Simulation summary

With mBJ, we obtain for MgTiO3 (R32) (remark: doubtful) an electron effective mass of 2.38 m_e.

With PBEsol, we obtain for Sn₂PbSiO₈ (C2/m) (in the Sn₂GeSiO₈ lattice) a calculated lowest direct bandgap of 1.349 eV.

With MACE-MPA-0 (machine-learned potential), we obtain for ordered Cd₀.₂₅Zn₀.₇₅S₀.₇₅Te₀.₂₅ (P3m1) (under an applied pressure of 1 GPa) a lowest optical phonon frequency at Γ (imaginary shown as negative) of 32.88 cm-1.

With PBEsol, we obtain for Ag₂ZnPbS₄ (I4̄) a lowest optical phonon frequency at Γ (imaginary shown as negative) of 33.90 cm-1.

Calculations on 4H-ZnS (P63mc) (-0.5% uniaxial strain along [0001]) with vdW-DF yield a strain energy of 0.235 meV per atom and a tension-positive uniaxial stress of -0.692 GPa.

With HSE06, we obtain for LaMn₂Si₂ (I4/mmm) a calculated VBM–CBM gap of 0.00 eV.

Calculations on chalcopyrite magnesium silicon diphosphide (I4̄2d) (uniaxial strain ε = -2% along [110]) with PBEsol (remark: without LO-TO splitting) yield a highest phonon wavenumber at q = 0 (without LO–TO splitting) of 481 cm-1.

With PBEsol, we obtain for Cd₂SiO₄ (cadmium orthosilicate) (I4̄2d) (remark: without LO-TO splitting) a highest phonon wavenumber at q = 0 (without LO–TO splitting) of 890 cm-1.

With LDA, we obtain for In₅N₂PAs₂ (R3m) a density of states N(E) averaged over approximately EF ± 0.2 eV of 0.121 states/eV per atom.

Calculations on NaK₂Br₃ (I4/mmm) with HSE06 (remark: doubtful: it includes the strain energy of another functional's geometry) yield a formation energy from the elements of -1.84 eV/atom.

Calculations on MgSeO₄ (magnesium selenate) (I4̄) with SevenNet-0 (machine-learned potential) (remark: without LO-TO splitting) yield a highest phonon wavenumber at q = 0 (without LO–TO splitting) of 861 cm-1.

With HSE06, we obtain for PdNi₃Si₄ (Amm2) (ε_biax = -2% in the (100) plane) a density of states N(E) averaged over approximately EF ± 0.2 eV of 0.204 states/eV per atom.

With MACE-MPA-0 (machine-learned potential), we obtain for Mg₂CdZn₃Te₆ (P3m1) a formation energy from the elements of -0.41 eV/atom.

Calculations on SrHfO₃ (strontium hafnium oxide) (R3̄) with vdW-DF2 yield a cell volume per atom of 15.8 Å³/atom.

Calculations on Ta (Im-3m) (+2.4% uniaxial strain along [111]) with HISS+SOC yield a cell volume per atom of 18.3 Å³/atom. Experiment gives unstrained Ta (Im-3m) a volume of 18.06 Å³/atom (diffraction).

Calculations on ordered Rb₀.₅K₀.₅PbSb (P4mm) with r2SCAN (remark: doubtful) yield a cell parameter along the c axis of 8.295 angstrom.